Calculated properties

LDA predicts that NaNbO3 [R3c] has a lattice parameter a of 5.413 Å, a cell parameter along the c axis of 13.56 Å and a density ρ of 4.744 g/cm^3. Experimentally, it has a = 5.486, c = 13.73 Å (84 K, diffraction). Experimentally, NaNbO3 (orthorhombic, Pbcm) has a density of 4.55 g/cm³.
PBEsol predicts that BVO4 [#82] has a lattice parameter a of 4.991 Å, a cell parameter along the c axis of 7.264 Å, a density ρ of 2.308 g/cm^3, a ⟨d_NN⟩ of 1.501 Å, a d_min(O–first shell) of 1.460 Å and a longest O–neighbour distance in the first coordination sphere of 1.460 Å.
PBE predicts that ordered PtNiGe0.5Si1.5 [#6] (+2.4% [001] uniaxial strain) has a lattice parameter a of 5.440 Å, a b of 3.460 Å, a cell parameter along the c axis of 6.060 Å, a density ρ of 9.674 g/cm^3, a ⟨d_NN⟩ of 2.376 Å and a d_min(Ni–first shell) of 2.317 Å.
PBEsol predicts that B4N3As [Pmm2] (+1% biaxial strain in the (100) plane) has a lattice parameter a of 2.727 Å, a b of 5.689 Å, a cell parameter along the c axis of 3.933 Å, a density ρ of 4.358 g/cm^3, a ⟨d_NN⟩ of 1.656 Å and a d_min(B–first shell) of 1.576 Å.
PBEsol predicts that the Fe-Pt-Ni compound FePtNi2 [#25] has a lattice parameter a of 2.634 Å, a b of 4.150 Å, a cell parameter along the c axis of 4.401 Å, a density ρ of 12.71 g/cm^3 and a ⟨d_NN⟩ of 2.522 Å.
PBEsol predicts that ordered Sn0.25Ge0.75 [#156] (+1.2% [0001] uniaxial strain) has a lattice parameter a of 4.160 Å, a cell parameter along the c axis of 13.83 Å, a density ρ of 5.393 g/cm^3, a ⟨d_NN⟩ of 2.534 Å, a d_min(Ge–first shell) of 2.482 Å and a longest Ge–neighbour distance in the first coordination sphere of 2.680 Å.
r²SCAN gives Ba3Mn2O8 [R-3m] a lattice parameter a of 5.716 Å, a cell parameter along the c axis of 21.44 Å, a density ρ of 5.336 g/cm^3 and a ⟨d_NN⟩ of 1.915 Å. As measured, it has a = 5.711, c = 21.444 Å (295 K, diffraction) and a density of 5.25 g/cm³.
PBE predicts that Ir2PtCuAl4 [Pm] (-2% uniaxial strain along [100]) has a lattice parameter a of 5.271 Å, a b of 2.896 Å, a cell parameter along the c axis of 7.834 Å, a density ρ of 10.89 g/cm^3, a ⟨d_NN⟩ of 2.580 Å and a d_min(Cu–first shell) of 2.632 Å.
PBE gives β-Ge3N4 [P63/m] (started as P63/m) a lattice parameter a of 8.127 Å, a cell parameter along the c axis of 3.113 Å, a density ρ of 5.108 g/cm^3, a ⟨d_NN⟩ of 1.853 Å and a minimum distance from Ge to any other atom of 1.852 Å. Experiment gives it a = 8.038, c = 3.074 Å (powder). Experiment gives Ge3N4 (hexagonal) a density of 5.25 g/cm³ (powder, 298 K).
PBEsol predicts that ordered Ga0.75Al0.25N [#215] (+1% [111] uniaxial strain) has a lattice parameter a of 4.476 Å, a density ρ of 5.410 g/cm^3, a ⟨d_NN⟩ of 1.918 Å, a d_min(Ga–first shell) of 1.949 Å, a longest Ga–neighbour distance in the first coordination sphere of 1.958 Å and a mean transverse strain ε_trans of -0.169 %.
PBE gives LiNbS3 [R3c] a lattice parameter a of 6.323 Å, a cell parameter along the c axis of 17.00 Å, a density ρ of 3.318 g/cm^3, a ⟨d_NN⟩ of 2.362 Å, a d_min(S–first shell) of 2.316 Å and a longest S–neighbour distance in the first coordination sphere of 2.648 Å.
PBEsol gives Tl2InI3 (thallium indium iodide) [#65] a lattice parameter a of 5.831 Å, a b of 17.51 Å, a cell parameter along the c axis of 4.125 Å, a density ρ of 7.131 g/cm^3, a ⟨d_NN⟩ of 3.568 Å and a d_min(I–first shell) of 3.564 Å.
PBE predicts that the Ni-Pt compound NiPt [#156] (spin polarization neglected) has a lattice parameter a of 2.710 Å, a cell parameter along the c axis of 12.73 Å, a density ρ of 15.61 g/cm^3 and a ⟨d_NN⟩ of 2.558 Å.
PBEsol predicts that the La-Au-Ag-Al compound La2AuAgAl6 [#99] (-2% [010] uniaxial strain) has a lattice parameter a of 4.300 Å, a cell parameter along the c axis of 11.03 Å, a density ρ of 6.061 g/cm^3, a ⟨d_NN⟩ of 2.661 Å, a d_min(Al–first shell) of 2.496 Å and a longest Al–neighbour distance in the first coordination sphere of 2.693 Å.
PBEsol gives CdInTeSe [#123] (+1.5% [110] uniaxial strain) a lattice parameter a of 4.207 Å, a cell parameter along the c axis of 5.815 Å, a density ρ of 6.998 g/cm^3, a ⟨d_NN⟩ of 2.908 Å, a d_min(In–first shell) of 2.908 Å and a longest In–neighbour distance in the first coordination sphere of 3.002 Å.
PBEsol gives ordered K0.5Li0.5Te [#194] (under an applied pressure of 3 GPa) a lattice parameter a of 4.647 Å, a cell parameter along the c axis of 12.79 Å, a density ρ of 4.183 g/cm^3, a ⟨d_NN⟩ of 2.932 Å, a d_min(Li–first shell) of 3.011 Å and a longest Li–neighbour distance in the first coordination sphere of 3.011 Å.
PBEsol gives Fe2AlO4 spinel [#227] ((111) plane strained biaxially by +0.75%) a lattice parameter a of 8.280 Å, a density ρ of 4.744 g/cm^3, a ⟨d_NN⟩ of 1.872 Å, a d_min(O–first shell) of 1.792 Å, a longest O–neighbour distance in the first coordination sphere of 1.796 Å and a strain along the (111) plane normal of -0.742 %. Experimentally, unstrained Fe2AlO4 (Fd-3m) has a = 8.31 Å (powder XRD).
PBE predicts that δ-tungsten carbide ((0001) plane strained biaxially by -3%) has a lattice parameter a of 2.836 Å, a cell parameter along the c axis of 2.884 Å, a density ρ of 16.19 g/cm^3, a ⟨d_NN⟩ of 2.182 Å, a d_min(W–first shell) of 2.182 Å and a longest W–neighbour distance in the first coordination sphere of 2.182 Å. In the lab, unstrained WC (P-6m2) shows a density of 15.8 g/cm³ (ceramic, sintered). In the lab, unstrained WC (δ-WC, hexagonal, P-6m2) shows a = 2.906, c = 2.839 Å (298 K).
rev-vdW-DF2 gives ordered GeS0.25Se0.5Te0.25 [#6] a lattice parameter a of 4.463 Å, a b of 3.920 Å, a cell parameter along the c axis of 11.10 Å, a density ρ of 5.199 g/cm^3, a ⟨d_NN⟩ of 2.556 Å and a cell angle beta (conventional cell) of 90.44 °.
PBEsol gives ordered Ta0.5Nb0.5Co3 [#187] ((0001) plane strained biaxially by -1.2%) a lattice parameter a of 5.047 Å, a cell parameter along the c axis of 4.136 Å, a density ρ of 11.42 g/cm^3, a ⟨d_NN⟩ of 2.433 Å, a d_min(Nb–first shell) of 2.525 Å and a longest Nb–neighbour distance in the first coordination sphere of 2.569 Å.
PBE+U gives BaCr2O5 (barium chromium oxide) [#12] a lattice parameter a of 16.89 Å, a b of 3.875 Å, a cell parameter along the c axis of 9.593 Å and a cell angle beta (conventional cell) of 102.3 °.
r²SCAN gives anti-CdCl2-type Cs2O [R-3m] (at 2 GPa) a lattice parameter a of 4.093 Å, a cell parameter along the c axis of 18.77 Å, a density ρ of 5.157 g/cm^3, a ⟨d_NN⟩ of 2.808 Å, a d_min(Cs–first shell) of 2.808 Å and a longest Cs–neighbour distance in the first coordination sphere of 2.808 Å. As measured, Cs2O (C19 (CdCl2 type), R-3m) at ambient pressure has a = 4.28 Å. As measured, Cs2O (R-3m) at ambient pressure has a density of 4.68 g/cm³.
r²SCAN+D3(BJ) predicts that NbWMoS6 (niobium tungsten molybdenum sulfide) [#8] has a lattice parameter a of 12.19 Å, a b of 3.232 Å, a cell parameter along the c axis of 9.590 Å, a density ρ of 5.731 g/cm^3, a ⟨d_NN⟩ of 2.410 Å and a cell angle beta (conventional cell) of 119.9 °.
r²SCAN predicts that LaAg2In [Fm-3m] has a lattice parameter a of 7.201 Å, a density ρ of 8.351 g/cm^3, a ⟨d_NN⟩ of 3.118 Å, a d_min(In–first shell) of 3.118 Å and a longest In–neighbour distance in the first coordination sphere of 3.118 Å. Measurements on it find a = 7.156 Å (diffraction).